HSE06 gives calcium iridium nickel phosphide (CaIrNiP2) in I-4m2 an atomic volume of 15.0 Å^3/atom. HSE06 predicts that lutetium pyrosilicate in P2_1/c has a calculated E_gap of 6.69 eV. Measurements on Lu2Si2O7 (C2/m) find an optical gap of 7.15 eV (10 K, exciton peak in synchrotron VUV luminescence excitation). HSE06 gives LuSeF in P-6m2 a calculated E_gap of 2.53 eV. r2SCAN predicts that rock-salt ZnO in Fm-3m (-1.5% uniaxial strain along [111]) has an atomic volume of 9.7 Å^3/atom. Measurements on unstrained ZnO (P63mc) find a volume of 11.90 Å³/atom (298 K, diffraction). r2SCAN gives ZrSiC2 in P63mc a hole effective mass (harmonic mean over directions) of 0.834 m_e. r2SCAN gives ScWN3 in R3c an electron effective mass m* of 0.60 m_e. HSEsol gives RhAg5 in P4/mmm (remark: without LO-TO splitting) an ω_max(Γ) of 190 cm-1. PET-OMat-S+D3(BJ) (machine-learned potential) gives γ-indium monoselenide (at 3 GPa) an atomic volume of 27.0 Å^3/atom. PBEsol gives cesium rubidium bromide (CsRbBr4) in C2/m a bulk elastic modulus of 10 GPa. HSEsol gives BaAgGa intermetallic in P4/nmm a calculated E_gap of 0.00 eV. PBEsol predicts that Na5Ge2 in R-3m has a frequency of the lowest Γ-point optical mode (negative values denote imaginary frequencies) of 55.57 cm-1. LDA predicts that magnesium copper silicide (MgCuSi) in P4/nmm has a calculated E_gap of 0.00 eV. r2SCAN gives Pb4 S4 Te1 Zn1 in Imm2 an E_form of -0.45 eV/atom. MACE-MPA-0 (machine-learned potential) predicts that TaNbWMo intermetallic in I4/mmm (-1% biaxial strain in the (001) plane) has an atomic volume of 16.8 Å^3/atom. rSCAN gives CrAu3 intermetallic in Pm-3m a magnetic moment of 1.16 μB/atom. PET-OMat-S (machine-learned potential) gives BaSrPdMg in R3m a c44 of 8.18 GPa, a Poisson's ratio (Hill) of 0.345, a longitudinal sound velocity vl (polycrystalline) of 3.056 km/s, a transverse elastic wave velocity in the polycrystal of 1.487 km/s and a θD from the mean sound velocity of 146.9 K. vdW-DF2 gives 1T-niobium ditelluride (+2.25% uniaxial strain along [11-20]) (remark: without LO-TO splitting) an ω_max(Γ) of 218 cm-1. Experiment gives unstrained NbTe2 (monoclinic distorted 1T, C2/m) a highest zone-centre phonon of 254.1 cm⁻¹ (Raman spectroscopy). PBEsol predicts that Mg2 S1 Te1 in Cm has an E_form of -1.09 eV/atom. r2SCAN predicts that Cd2 H1 N1 in R-3m has a DOS within ~0.2 eV of EF of 0.177 states/eV per atom and a mean Fermi speed of 2.838 10⁵ m/s. Stillinger-Weber (force field) predicts that Cd5 Hg1 S5 Se1 in P3m1 (remark: without LO-TO splitting) has an ω_max(Γ) of 379 cm-1. PBEsol predicts that Ga3 In1 P2 Sb2 in P-4m2 (-1% biaxial strain in the (001) plane) has a frequency of the lowest Γ-point optical mode (negative values denote imaginary frequencies) of 45.96 cm-1. rVV10 gives Hf3 Se4 Te2 in C2/m a bulk elastic modulus of 31 GPa. HSE06 predicts that Fe2 Na2 O1 Te2 in I4/mmm (on the lattice of Na2Fe2OSe2) has a magnetic moment of 1.14 μB/atom. SevenNet-l3i5 (machine-learned potential) gives cesium rubidium copper phosphide (Cs3RbCu2P2) in Pm (-2.4% biaxial strain in the (100) plane) (remark: doubtful: it relaxed to a cell whose proportions differ from the given one's by over 8%) a strain-induced change in total energy of 2.079 meV/atom and an average in-plane stress (tensile positive) of -0.391 GPa.